MnIrCoAl (space group P4222) by HSE (remark: doubtful: it includes the strain energy of another functional's geometry) → E_f -0.60 eV/atom
MgHgPb2P4 (space group I-4, No. 82) by HSE → atomic volume 26.4 Å³ per atom
LaPtAsO (space group P4/nmm, No. 129) by TM → N(E) within ~0.2 eV of EF 0.385 states/eV per atom
C24H12 (space group P21/c), at 1 GPa by rVV10 → atomic volume 8.9 Å³ per atom [experiment: C24H12 (P21/c) at ambient pressure: volume 9.85 Å³/atom (diffraction)]
Cs2Cu2ZrTe4 (space group C222, No. 21) by B1WC → calculated minimum direct band gap 2.025 eV, 50th-percentile optical transition energy 5.302 eV
ZnInGaSnN4 (space group Amm2, No. 38), Cm chemical order, 50% hetero-pairs by HSE → calculated bandgap energy 0.33 eV
W3Se3S2Te (space group Cm) by GGA-PBEsol → harmonic mean of the directional hole effective masses 0.910 m0
ScPd5In2 (space group I4/mmm) by TM → N(E) within ~0.2 eV of EF 0.327 states/eV per atom
BaZrO3 (space group I4/mcm), +4.5% shear strain between [100] and [001] by GW (G0W0@r2SCAN) → threshold energy for strong absorption (10 per micrometer) 5.513 eV, reflectivity R(λ = 589 nm) 13.11 %, refractive index at a wavelength of 589 nm 2.135, optical constant k at λ = 589 nm 0.000, refractive index at a wavelength of 193 nm 2.776, optical constant k at λ = 193 nm 0.553
AlB2N3 (space group C2/m, No. 12), 0.5 GPa by DFT-LDA → calculated bandgap energy 2.79 eV
InB7P6As2 (space group P3m1, No. 156) by r2SCAN+D3(BJ) → unit cell dimension a 3.176 Å, unit-cell edge length c 24.81 Å, crystal density 4.031 g cm⁻³, mean distance to the closest neighbouring atom 2.011 Å, shortest bond length from P to its first coordination sphere 1.942 Å, d_max from P to its first coordination shell 1.977 Å
HgWO4 (space group I41/a) by r²SCAN → E_f -1.64 eV/atom [experiment: HgWO4 (C2/c): formation enthalpy -937 kJ/mol (298 K)]
CrIrPd6 (space group P4/mmm, No. 123) by r²SCAN (remark: doubtful) → magnetic moment per atom 0.16 μ_B/atom
Mg5ZnSTe5 (space group P3m1, No. 156) by PBEsol+U+SOC → electron band mass 0.16 m0
Sc8SnPb3N2 (space group Amm2, No. 38) by GGA-PBEsol → E_f -1.03 eV/atom
Pb3ZnSeTe3 (space group P3m1) by DFT-LDA → harmonic mean of the directional hole effective masses 0.429 m0, 50th-percentile optical transition energy 3.257 eV
WS3 (tungsten trisulfide) (space group Pm-3m, No. 221), -0.5% uniaxial strain parallel to [111] by r²SCAN (remark: doubtful: the k-mesh, or the interpolation on it, may be too coarse) → elastic strain energy 0.174 meV atom⁻¹, uniaxial stress (tension positive) -0.387 GPa
SnC (tin carbide) (space group R-3m, No. 166) by PET-MAD-S 1.6 (machine-learned potential) → atomic volume 16.5 Å³ per atom
Ti3W3C4 (space group P3m1, No. 156) by HSE03 → calculated bandgap energy 0.00 eV
In2B3N5 (space group I-4m2), at 8 GPa by GGA-PBEsol → calculated minimum direct band gap 0.630 eV
Mg2TiAu2Ga2 (space group R-3m) by r²SCAN → N(E) within ~0.2 eV of EF 0.496 states/eV per atom
LiSr2AgO4 (space group P4/mmm) by vdW-DF2 → compression modulus 82 GPa
Zn5HgSe3Te3 (space group P3m1, No. 156) by PET-MAD-S 1.6 (machine-learned potential) → atomic volume 26.7 Å³ per atom
Cu4CdHgBr8 (space group Amm2, No. 38) by DFT-LDA (remark: doubtful: the gap is so narrow that the bands may be inverted) → electron band mass 0.12 m0